Calculated properties

At the PBE level, Sc4GaN5 in C2/m, monoclinic (-1% equibiaxial strain in (100)) shows a hole mass (harmonic mean over directions) of 0.443 m_e, an energy relative to the unstrained cell of 3.192 meV/atom and a mean in-plane stress, positive in tension of -4.424 GPa.
According to r2SCAN, CoNiSi4 in R-3m (+2% biaxial strain in the (0001) plane) has a volume of 13.0 Å³ per atom.
At the GW (G0W0 from PBE) level, LiBiF6 in R-3, rhombohedral shows a calculated smallest direct gap of 6.226 eV.
At the r2SCAN level, matlockite (PbFCl) shows a volume of 20.4 Å³ per atom. Measurements on it find a volume of 20.31 Å³/atom (diffraction).
According to PBE, ZnS in P3m1, trigonal (remark: doubtful: it includes the strain energy of another functional's geometry) has a formation energy of -0.79 eV per atom. Measurements on ZnS (sphalerite, F-43m) find a formation enthalpy of -205.98 kJ/mol (298.15 K).
At the PBE level, MgCd2SSe2 in Imm2 (-3.6% biaxial strain in the (001) plane) shows a longest distance from Se to its first shell of neighbours of 2.648 Å and a strain normal to the (001) plane of 4.858 %.
According to SevenNet-l3i5 (machine-learned potential), WVS3Te in P3m1, trigonal (remark: doubtful: it includes the strain energy of another functional's geometry) has a formation energy of -0.59 eV per atom.
According to rSCAN, Cd5SSe4 in R3m, rhombohedral ((001) biaxial strain, ε∥ = +3%, ε⊥ = 0) has a hole mass (harmonic mean over directions) of 0.275 m_e, an energy relative to the unstrained cell of 17.95 meV/atom and a mean in-plane stress, positive in tension of 3.206 GPa.
At the r2SCAN+rVV10 level, RuGa in Pnma, orthorhombic (lattice fixed to that of AuGa) shows a density of states within about 0.2 eV of the Fermi level of 1.267 states/eV per atom.
According to PET-OMAD-S (machine-learned potential), SnPbSi in Cm has a lowest optical phonon at the zone centre (negative if imaginary) of 31.84 cm⁻¹.
At the LAK level, polar orthorhombic HfO2 in Pca2_1, orthorhombic (shear strain of +1.5% between the [100] and [010] directions) shows a hole mass (harmonic mean over directions) of 1.971 m_e.
At the PBE level, TiSnS4 in Imma (-4.5% biaxial strain in the (001) plane, other dimensions held) shows a calculated band gap of 0.00 eV.